DFT results

Formula	Symmetry	Case	measured	Functional	Remark	Result
C2H4N2Te2	P21/c	-	-	PBEsol+D3	-	calculated E_g (direct) 1.062 eV
C15 Cr2Ti	-	at 16 gigapascals	Cr2Ti (P63/mmc) at ambient pressure: volume = 14.05 Å³/atom (diffraction)	DFT-r2SCAN	-	cell volume per atom 12.3 Å3/atom
Al3CoNi2Ru2	R3m	+3% uniaxial deformation along [1-100], cell otherwise fixed	-	DFT-HSE06	doubtful: the cells may be in different spin or electronic states, so their differences needn't come from the stated change	electronic density of states near the Fermi level (within about 0.2 eV) 0.244 states/eV per atom; spin polarization P close to the Fermi level 0.54 %; largest local magnetic moment (spin contribution) 2.382 μB
Cu6SnGe	P4/mmm	-	-	DFT-PBEsol	-	lowest ω_opt(Γ) (< 0 if imaginary) 85.53 cm⁻¹
chalcopyrite BCuS2	-	biaxially strained by +0.8% in the (100) plane	-	DFT-r2SCAN	-	cell volume per atom 14.2 Å3/atom
HgO	P63mc	-	HgO (Imm2): volume = 16.13 Å³/atom (diffraction)	DFT-PBEsol	-	cell volume per atom 17.2 Å3/atom
Co5Ga6	Immm	-2% axial strain in the [100] direction	-	DFT-r2SCAN	doubtful: the average over energy may be far from the value at the Fermi level itself, and can even change the other way	electronic density of states near the Fermi level (within about 0.4 eV) 0.477 states/eV per atom
NpSi2	C2/c	+3.6% axial strain in the [010] direction	-	DFT-PBEsol	-	electronic density of states near the Fermi level (within about 0.4 eV) 1.892 states/eV per atom; largest local magnetic moment (spin contribution) 3.369 μB; uniaxial stress (tension positive) 6.876 GPa